DFT results

formula  space group  case  expt.  method  magnetization M [Bohr magnetons per atom]
EuLuCuS3  Cmcm, #63  -  -  PBE+U  1.17
MnNiC2O6  R-3, #148  at the lattice parameters of CoNiC2O6  -  DFT (PBE)  0.30
Mn6SnGeC2  P4/mmm, #123  -4.5% (001) biaxial strain  unstrained MnSn0.166667Ge0.166667C0.333333 (alloy, Pm-3m): saturation moment per atom 0.144 μB (1.8 K, isothermal magnetization M(H))  DFT-LDA  0.54
V4AlSe8  F-43m  -  -  DFT (PBE)  0.38
LiMnVO4  Cmcm, #63  -  -  PBE+U  0.00
PbMnCl6  Pmma, #51  at the lattice parameters of PbTiCl6  -  r2SCAN meta-GGA  0.49
Ba4Co6WO16  I-4m2  -  -  PBE+U  0.52
V2CN  P4/mmm  on the lattice of Ti2CN  -  DFT (PBE)  0.03